Calculated properties

According to PBE+D3, In$_3$GaS$_4$ (space group Cm) (on the lattice of In3GaSe4) has a mean electron mass of 0.14 m_e. According to MACE-MPA-0+D3(BJ) (machine-learned potential), HfSiO4 (space group I41md) has a volume of 10.1 Å³/atom. As measured, HfSiO4 (I41/amd) has a volume of 10.73 Å³/atom (diffraction).